{"formula": "nickel(II) tellurite (NiTeO3)", "sg": "Pnma, no. 62", "xc": "r²SCAN+U+rVV10", "heat of formation [eV per atom]": -1.19}
{"formula": "Al2VO5", "sg": "Pnnm, no. 58", "xc": "r²SCAN+U", "heat of formation [eV per atom]": -2.95}
{"formula": "La2NiO4", "sg": "Cmce", "xc": "r²SCAN+U", "heat of formation [eV per atom]": -3.04}
{"formula": "Ti2Ga", "sg": "P63/mmc", "xc": "r2SCAN", "heat of formation [eV per atom]": -0.46, "measured": "formation enthalpy -117 kJ/mol (powder, 298 K, direct synthesis calorimetry)"}
{"formula": "Hg2CdTe2S", "sg": "Imm2, no. 44", "xc": "r²SCAN+rVV10", "heat of formation [eV per atom]": -0.31}
{"formula": "baghdadite (Ca3ZrSi2O9)", "xc": "r2SCAN", "heat of formation [eV per atom]": -3.40}
{"formula": "Ca4P2O", "sg": "I4/mmm", "xc": "r2SCAN", "heat of formation [eV per atom]": -1.91}
{"formula": "V3Te4", "sg": "C2/m, no. 12", "xc": "r²SCAN+rVV10", "heat of formation [eV per atom]": -0.60}